Computed values

MgPt3N3F3 [Pm] / DFT-LDA / formation energy: -0.79 eV/atom
InGaSe2 [P3m1] / PET-OMAD-S+D3(BJ) (machine-learned potential) / formation energy: -0.45 eV/atom
gallium arsenide (GaAs) [P4/mmm] / GGA-PBE / formation energy: 0.18 eV/atom; vs measured: GaAs (F-43m): formation enthalpy -71 kJ/mol, or -0.368 eV/atom (298 K)
In7GaNSb7 [Cm] / PET-OMat-S (machine-learned potential) / formation energy: -0.01 eV/atom
TaCrMo2P4 [Pmm2] / r²SCAN / formation energy: -0.65 eV/atom
LiSbSe2 [Cmme] / PET-OMat-S (machine-learned potential) / formation energy: -0.62 eV/atom
Sn9Si [R3m] / GGA-PBE (remark: doubtful: it includes the strain energy of another functional's geometry) / formation energy: 0.08 eV/atom
MoNbN2 [P-6m2] / DFT-LDA (remark: doubtful: it includes the strain energy of another functional's geometry) / formation energy: -1.03 eV/atom
mercury sulfide (HgS) [P63mc] / GGA-PBEsol / formation energy: -0.22 eV/atom; vs measured: HgS (phase not stated): formation enthalpy -58.2 kJ/mol, or -0.302 eV/atom (298 K)
HfZrSe4 [Pc] / GGA-PBEsol / formation energy: -1.25 eV/atom
lutetium monosulfide (LuS) [P63/mmc] / PBE+D3(BJ) / formation energy: -1.97 eV/atom; vs measured: LuS (Fm-3m): formation enthalpy -416.6 kJ/mol, or -2.159 eV/atom (powder, 298 K, Knudsen effusion mass spectrometry with Gibbs-Duhem integration)
AuGaPAs [Pmm2] / PET-OMat-S (machine-learned potential) / formation energy: -0.04 eV/atom
GdNi2Ge [P63/mmc] / PBE+U / formation energy: -0.51 eV/atom
MoSi2-type Au2Al [I4/mmm] / LAK / formation energy: -0.17 eV/atom; vs measured: Au2Al (phase not stated): formation enthalpy -25 kcal/mol, or -0.361 eV/atom (298 K)
Ni4In7Sb [R3m] / SevenNet-0 (machine-learned potential) / formation energy: -0.17 eV/atom
Ba2SnGeF12 [C2/m] / BLYP / formation energy: -3.11 eV/atom
potassium tetrathiophosphate (K3PS4) [I-42m] / PET-MAD-S 1.6+D3(BJ) (machine-learned potential) / formation energy: -1.12 eV/atom
SnBi2Se2Te2 [R3m] / SevenNet-l3i5 (machine-learned potential) (remark: doubtful: it includes the strain energy of another functional's geometry) / formation energy: -0.31 eV/atom
Mg2SnSiO6 [R3] / r²SCAN / formation energy: -2.60 eV/atom
HoNi9In2 [P4/mbm] / GGA-PBE / formation energy: -0.22 eV/atom
CuBiH4 [Cmmm] / MACE-MPA-0 (machine-learned potential) (remark: doubtful: it includes the strain energy of another functional's geometry) / formation energy: 0.39 eV/atom
InGa2As3 [I-4m2] / r²SCAN (remark: doubtful: it includes the strain energy of another functional's geometry) / formation energy: -0.42 eV/atom
LiAg2Sn [Pm-3m] / r²SCAN / formation energy: -0.12 eV/atom
GdNiSi [P21/c] / PBE+U / formation energy: -0.75 eV/atom